WV$_{2}$C in No. 63 was studied in PBEsol, where its density of states within about 0.2 eV of the Fermi level equals 0.499 states/eV per atom.

CdO (cadmium oxide) in No. 225 was studied in PBEsol, where its density of states within about 0.2 eV of the Fermi level equals 0.235 states/eV per atom, its mean Fermi velocity equals 2.388 10⁵ m/s, its shear modulus (Hill average) equals 48.26 GPa, its Young's modulus (Hill average) equals 130.4 GPa, its elastic constant C11 equals 214.4 GPa and its elastic constant C12 equals 111.5 GPa.

Sc$_{4}$As$_{2}$SbSe in No. 10 was studied in PBEsol, where its density of states within about 0.2 eV of the Fermi level equals 0.292 states/eV per atom.

Within LAK, Cs$_{2}$TaBr$_{6}$ in No. 225 is found to have a density of states within about 0.2 eV of the Fermi level of 1.161 states/eV per atom.

La2NiSe4 in Fmmm was studied in PBEsol, where its largest spin moment on one atom equals 0.289 μB.

La2Ti2O5Se2 in I4/mmm (on the lattice of La2Hf2O5Se2) was studied in B3PW91, where its theoretical band gap equals 1.73 eV.

Within r2SCAN, Mo$_{2}$Ru$_{7}$Co in No. 156 is found to have a lattice constant a of 2.712 Å, a lattice constant c of 21.48 Å, a density of 11.63 g/cm³ and a mean distance to the nearest neighbour of 2.633 Å.

Ga$_{6}$AlBN$_{4}$As$_{4}$ in No. 1 was studied in r2SCAN, where its energy of formation equals -0.27 eV per atom.

Ta$_{6}$PdPt in No. 200 (uniaxial strain ∥ [111]: +0.8%) was studied in EAM (force field), where its energy relative to the unstrained cell equals 0.332 meV/atom and its uniaxial stress, positive in tension equals 0.737 GPa.

PbMgYTaO$_{6}$ in No. 216 was studied in optB86b-vdW, where its theoretical band gap equals 3.25 eV.

Within r2SCAN, Heusler MnRu$_{2}$Sb is found to have a volume of 14.9 Å³ per atom.

Sc$_{3}$ZnN in No. 63 was studied in vdW-DF2, where its density of states within about 0.2 eV of the Fermi level equals 0.999 states/eV per atom.

Within MACE-MPA-0 (machine-learned potential), MnRh$_{2}$In$_{4}$ in No. 123 is found to have a shear modulus (Hill average) of 30.84 GPa, a Young's modulus (Hill average) of 83.39 GPa, an elastic constant C11 of 155.3 GPa, an elastic constant C12 of 39.88 GPa, an elastic constant C13 of 84.75 GPa and an elastic constant C33 of 116.5 GPa.

Within TASK, NaInMoF6 in P312 (on the lattice of NaInTiF6) is found to have a largest spin moment on one atom of 1.913 μB.

ZnHfO$_{3}$ in No. 148 (6 GPa) was studied in r2SCAN, where its theoretical band gap equals 4.83 eV.

Within HSE12, Co$_{4}$FePtNi$_{12}$ in No. 2 (uniaxial strain ∥ [100]: -2%) is found to have a density of states within about 0.4 eV of the Fermi level of 0.178 states/eV per atom, a spin polarisation near the Fermi level of 6.80 % and a largest spin moment on one atom of 3.401 μB.

CuInNiSn$_{2}$ in No. 156 was studied in LDA, where its density of states within about 0.2 eV of the Fermi level equals 0.412 states/eV per atom.

In the lab, WP (Pnma) shows a band gap of 0 eV (a metal, no gap). WP (tungsten phosphide) in No. 109 was studied in HSEsol, where its theoretical band gap equals 0.00 eV.

Within PBEsol, ScSH in No. 187 is found to have a bulk modulus of 116 GPa.

Within PBEsol, Fe$_{4}$Pt$_{3}$Ni in No. 47 (same cell size and shape as Fe$_{4}$Co$_{3}$Ni) is found to have a mean distance to the nearest neighbour of 2.374 Å and a mean distance from the Pt site to its first shell of neighbours of 2.565 Å.

Ir$_{2}$Pt$_{3}$ in No. 166 was studied in vdW-DF (remark: doubtful: it includes the strain energy of another functional's geometry), where its energy of formation equals 0.06 eV per atom.

Within HSE06, Rb$_{2}$Ag$_{2}$HfTe$_{4}$ in No. 12 (under biaxial strain of +1% in the (001) plane) is found to have a theoretical smallest direct gap of 0.534 eV.

Within PBEsol, Sc$_{5}$Cu$_{4}$Al in No. 123 is found to have a volume of 17.0 Å³ per atom.

Ta$_{2}$CrFeRu$_{2}$ in No. 12 was studied in r2SCAN+rVV10 (remark: doubtful), where its density of states within about 0.2 eV of the Fermi level equals 0.978 states/eV per atom, its spin polarisation near the Fermi level equals -21.26 % and its largest spin moment on one atom equals 2.486 μB.

Ba$_{2}$CoPtN in No. 123 (4 GPa) was studied in PBEsol+DMFT, where its largest lasting moment of a d shell in the paramagnet equals 1.497 μB and its largest instantaneous moment of a d shell equals 1.891 μB.

Within r2SCAN, cubic CsPbCl3 in Pm-3m (+3% uniaxial strain along [110], other dimensions held) is found to have a mean distance to the nearest neighbour of 3.089 Å, a shortest distance from Cl to its first shell of neighbours of 2.837 Å and a longest distance from Cl to its first shell of neighbours of 2.880 Å.

Within PBEsol, Sc$_{2}$AuAl$_{4}$Ge$_{2}$ in No. 139 is found to have an energy of formation of -0.46 eV per atom.

Within SCAN, LaNiGa$_{3}$ in No. 107 is found to have a theoretical band gap of 0.00 eV.

Within SOGGA, Zr$_{2}$VNi$_{4}$Si$_{4}$ in No. 44 (remark: doubtful: it includes the strain energy of another functional's geometry) is found to have an energy of formation of -0.87 eV per atom.

In experiments on GeSe2 (amorphous), the optical gap is 2.2 eV (optical absorption). cristobalite-like germanium diselenide in No. 122 was studied in HSE06, where its theoretical band gap equals 2.72 eV.

Within r2SCAN, Fe$_{3}$Co$_{4}$Ga in No. 123 is found to have an energy of formation of -0.25 eV per atom.

WIr$_{3}$Co$_{2}$ in No. 12 was studied in BEEF-vdW, where its density of states within about 0.2 eV of the Fermi level equals 1.114 states/eV per atom, its spin polarisation near the Fermi level equals -26.36 % and its largest spin moment on one atom equals 1.240 μB.